Computed values

C6H12N3OP (R3m), at 8 gigapascals by HSE06+D3 -> theoretical energy band gap 5.51 eV
V3S2Te4 (P3m1), ferromagnetic (11-20) sheets with alternating magnetization by LDA -> DOS within ~0.4 eV of EF 0.940 states/eV per atom, maximum site-projected spin moment 0.005 μ_B
Ba4YSbO8 (Cmmm) by HSE -> theoretical direct band gap 4.922 eV
rhombohedral LaAlO3 by DD-PBE0 -> theoretical energy band gap 5.71 eV; vs experiment: band gap = 5.6 eV (single crystal, optical measurement)
anti-CdCl2-type Cs2O (R-3m) by r²SCAN -> theoretical energy band gap 1.30 eV; vs experiment: band gap = 2.0 eV (n-type)
Ga4Ge4Te3S (Pm) by HSE12 -> theoretical energy band gap 1.16 eV
MgSc2ZrO (P4/mmm) by GGA-PBEsol -> ΔHf -1.25 eV per atom
S (P42/mnm), at 4 GPa by r2SCAN+D3(BJ) (remark: doubtful) -> DOS within ~0.2 eV of EF 0.525 states/eV per atom, mean Fermi velocity ⟨vF⟩ 5.220 10⁵ m/s
HfNbGe2 (P-6m2), at 5 gigapascals by HSE -> theoretical energy band gap 0.00 eV
Y5Pb2O12 (C2/m) by AM05 (remark: doubtful: it includes the strain energy of another functional's geometry) -> ΔHf -2.56 eV per atom
Ta2Se3 (P21/m), (100) plane strained biaxially by +0.75% by HISS -> theoretical energy band gap 0.00 eV
Ta7Cr6 (R-3m) by GGA-PBEsol -> DOS within ~0.4 eV of EF 0.866 states/eV per atom
TiSTe (P3m1), +3.6% biaxial strain in the (0001) plane by r2SCAN+D3(BJ) -> E_strained − E_unstrained 22.46 meV atom⁻¹, average in-plane normal stress (+ tensile, − compressive) 4.183 GPa
Sc4Ag2AuAl (R-3m) by SevenNet-0 (machine-learned potential) (remark: without LO-TO splitting) -> highest optical phonon frequency at Γ 210 1/cm
CaCu2Sn2 (Cmcm) by r2SCAN-L -> V/N 21.7 Å³ per atom
LaHgGa2Al4 (P4/mmm) by GGA-PBEsol -> ΔHf -0.27 eV per atom
PbTiGe2O7 (C2) by SevenNet-0 (machine-learned potential) -> V/N 13.4 Å³ per atom
Mo5Ga2C3 (R-3m) by PET-OMat-S (machine-learned potential) -> ΔHf -0.11 eV per atom
TaCu5 (C2/m) by HSE -> ΔHf 0.14 eV per atom
Ag2ZnSi2 (C2/m) by HSE (remark: without LO-TO splitting) -> highest optical phonon frequency at Γ 442 1/cm
Ni9GeSb2 (P4/mmm), -3% [001] uniaxial strain by r²SCAN -> mean transverse normal strain 1.143 %
Na3Mn2BiO6 (C2), +2.25% biaxial strain parallel to (001), zero out-of-plane strain by r²SCAN -> theoretical energy band gap 1.29 eV
CsMnCl3 (Pm-3m), -1.5% biaxial strain in the (001) plane by HSE -> theoretical energy band gap 5.52 eV
Tl6Fe2O5 (Cm), cell parameters taken from K6Fe2O5 by HSE -> theoretical direct band gap 1.017 eV, maximum site-projected spin moment 3.551 μ_B